| formula | space group | case | method | remark | result | measured |
|---|---|---|---|---|---|---|
| rhombohedral LaInO<sub>3</sub> | R-3c | - | r²SCAN | - | density 7.118 g/cm³; mean distance to the nearest neighbour 2.189 Å; lattice constant a 5.892 Å; lattice constant c 14.05 Å; mean distance from In to its 6 nearest neighbours 2.151 Å | - |
| trigonal Sr<sub>3</sub>Cu<sub>2</sub>Mg<sub>2</sub>P<sub>4</sub> | P-3m1 | - | r²SCAN | - | formation energy -1.0 eV per atom | - |
| Al2Ga2TeSe2S | Pm | - | rev-vdW-DF2 | doubtful | electron effective mass 0.38 electron masses | - |
| orthorhombic Nb<sub>3</sub>V<sub>2</sub>Cr | Cmmm | +1.2% (001) biaxial strain | HSE06 | - | density of states within about 0.2 eV of the Fermi level 0.863 states/eV per atom; energy relative to the unstrained cell 3.770 meV/atom; mean in-plane stress, positive in tension 3.074 GPa | - |
| AlGaN2 | R3m | - | r²SCAN | - | lowest optical phonon at the zone centre (negative if imaginary) 117.8 cm⁻¹; mean electronic relative permittivity 4.802; long-wavelength refractive index (mean over directions) 2.191; birefringence (extraordinary less ordinary index) -0.006 | Al0.5Ga0.5N (alloy, P63mc): electronic permittivity 4.4 (film, in the basal plane, infrared ellipsometry) |
| cubic ScAgCuMg | F-43m | - | r²SCAN+rVV10 | - | volume 17 Å³ per atom | - |
| rhombohedral ordered Bi<sub>2</sub>S<sub>0.5</sub>Se<sub>1.5</sub>Te | R3m | - | rVV10 | - | lowest optical phonon at the zone centre (negative if imaginary) 18.14 cm⁻¹ | - |
| trigonal Ba<sub>3</sub>FeBi<sub>2</sub>O<sub>9</sub> | P-3m1 | - | r²SCAN | without LO-TO splitting | highest zone-center phonon 565 cm⁻¹ | - |
| tetragonal YSc<sub>2</sub>Pd<sub>3</sub> | P4/mmm | - | GGA-PBEsol | - | elastic constant C33 169.3 GPa; elastic constant C44 39.38 GPa; Drude plasma energy (mean over directions) 5.864 eV; Drude plasma energy (in the basal plane) 5.972 eV; Drude plasma energy (along c) 5.643 eV; resistivity times mean free path, ρλ (mean over directions) 8.941 10⁻¹⁶ Ω m² | - |
| monoclinic KH<sub>2</sub>N | Cm | - | GGA-PBEsol | - | calculated band gap 2.1 eV | - |
| LiNbO3-type ZnTiO<sub>3</sub> | R3c | -3% (0001) biaxial strain | r²SCAN | - | strain normal to the (0001) plane 2.900 % | - |
| Li2RaPbSe4 | I-42m | in the unit cell of Li2RaGeSe4 | MS0 | - | calculated band gap 1.2 eV | - |
| rhombohedral Al<sub>2</sub>B<sub>3</sub>P<sub>4</sub>As | R3m | - | vdW-DF-C09 | - | hole mass (harmonic mean over directions) 0.395 m_e | - |
| tetragonal ZrZnGa<sub>2</sub> | P4/mmm | - | GGA-PBEsol | - | lowest optical phonon at the zone centre (negative if imaginary) 122.2 cm⁻¹; resistivity from phonons at 300 K (in the basal plane) 7.606 μΩ cm; resistivity from phonons at 300 K (along c) 6.935 μΩ cm; electron-phonon coupling constant λ 0.221; electrons' mean free path at 300 K 19.17 nm | - |
| triclinic NiO<sub>2</sub>F<sub>2</sub> | P-1 | +2.4% strain along [010], no Poisson relaxation | HISS | - | calculated smallest direct gap 2.681 eV | - |
| Cu2CdPbS2Se2 | Fmm2 | - | PET-MAD-S 1.6 (machine-learned potential) | - | volume 24 Å³ per atom | - |
| ZrTiSnSe6 | P3m1 | - | GAM | doubtful: it includes the strain energy of another functional's geometry | formation energy -0.5 eV per atom | - |
| tetragonal Hf<sub>3</sub>Te<sub>2</sub> | I4/mmm | ε_[100] = +1.5%, uniaxial | rev-vdW-DF2 | - | calculated band gap 0.0 eV | - |
| RuSi | F-43m | - | r²SCAN | - | calculated band gap 0.4 eV | RuSi (P213): band gap 0.26 eV (electrical transport) |
| hexagonal FeB<sub>2</sub> | P6/mmm | in the MoB<sub>2</sub> lattice | HSE06 | - | calculated band gap 0.0 eV | - |
| monoclinic ordered Hf<sub>2</sub>Ta<sub>0.5</sub>Nb<sub>0.5</sub>C<sub>3</sub> | C2/m | - | SOGGA11 | - | density of states within about 0.4 eV of the Fermi level 0.237 states/eV per atom | - |
| monoclinic Cd<sub>3</sub>SeTe<sub>2</sub> | C2/c | - | LDA | doubtful: it includes the strain energy of another functional's geometry | formation energy -0.3 eV per atom | - |
| Na3LuBr6 | R3 | - | GGA-PBEsol | - | formation energy -1.8 eV per atom | - |
| monoclinic ordered Sc<sub>0.4</sub>In<sub>0.2</sub>Al<sub>0.4</sub>N | C2/m | -1% (001) biaxial strain | mTASK | - | calculated band gap 2.9 eV | - |